Task: estimate the DFT-r2SCAN result for rhombohedral ordered Hg0.25Zn0.75Se0.5Te0.5 (R3m).
Answer: volume 27 Å³/atom

Q: What does DFT-r2SCAN give for Ti6Al2O (Fm-3m)?
A: The volume is 15 Å³/atom.

Q: What does DFT (LDA) give for Cu2ZrAs2 (P-3m1)?
A: The volume is 16 Å³/atom.

Task: estimate the DFT (LDA) result for Ba3Sc2Cu2O5Te2 (I4/mmm).
Answer: volume 18 Å³/atom

Q: What does SOGGA give for tetragonal ordered Zr0.75Ti0.25VGe (I4mm)?
A: The volume is 16 Å³/atom.

Q: What does DFT-PBEsol give for rhombohedral TaV2MoSe6 (tantalum vanadium molybdenum selenide) (R3) (at a pressure of 5 GPa)?
A: The volume is 18 Å³/atom.

Q: What does optB88-vdW give for CdNbPt2 (P4/mmm)?
A: The volume is 17 Å³/atom.

Task: estimate the PET-OMAD-S (machine-learned potential) result for tetragonal SrAg2S2 (strontium silver sulfide) (I4_1/amd).
Answer: volume 23 Å³/atom

Q: What does r2SCAN+rVV10 give for hexagonal Pt-Cu compound Pt3Cu (P6_3/mmc)?
A: The volume is 14 Å³/atom.

Q: What does DFT-r2SCAN give for orthorhombic ReB (rhenium boride) (Pnma)?
A: The volume is 10 Å³/atom.

Q: What does MS-B86bl give for tetragonal Mo-Ni compound MoNi (P4/nmm)?
A: The volume is 13 Å³/atom.

Q: What does DFT-PBEsol give for tetragonal Sr2CuCoSi2 (strontium copper cobalt silicide) (P-4m2)?
A: The volume is 22 Å³/atom.

Q: What does r2SCAN+D3(BJ) give for trigonal VMo2S5Se (P3m1)?
A: The volume is 18 Å³/atom.

Task: estimate the rVV10 result for tetragonal Zr-V-Zn compound Zr2VZn (P4/mmm).
Answer: volume 19 Å³/atom

Q: What does DFT-PBEsol give for orthorhombic Hf2ZrN (hafnium zirconium nitride) (Cmmm)?
A: The volume is 17 Å³/atom.

Task: estimate the AM05 result for hexagonal AuGe (gold germanide) (P6_3/mmc).
Answer: volume 19 Å³/atom

Q: What does DFT-PBEsol give for rhombohedral ordered AlP0.5Sb0.5 (R3m)?
A: The volume is 25 Å³/atom.

Task: estimate the SevenNet-l3i5 (machine-learned potential) result for GaAl2BP4 (Pmm2) (at 1.5 GPa).
Answer: volume 17 Å³/atom

Q: What does DFT-PBEsol give for Ta3V2CN4 (P3m1)?
A: The volume is 10 Å³/atom.

Q: What does HISS+SOC give for trigonal K2ThSb2 (potassium thorium antimonide) (P-3m1)?
A: The volume is 38 Å³/atom.

Q: What does DFT-PBEsol give for monoclinic PbCu2O3 (lead copper oxide) (P2/m)?
A: The volume is 13 Å³/atom.

Q: What does DFT-HSE06 give for hexagonal Ni2Si?
A: The volume is 11 Å³/atom.
In experiments on it, the volume is 10.22 Å³/atom (diffraction).

Q: What does r2SCAN+rVV10 give for PbInFeF6 (P3m1)?
A: The volume is 14 Å³/atom.

Task: estimate the WC result for monoclinic ordered GeS0.5Te0.5 (Cm) (under biaxial strain of +0.5% in the (001) plane).
Answer: volume 23 Å³/atom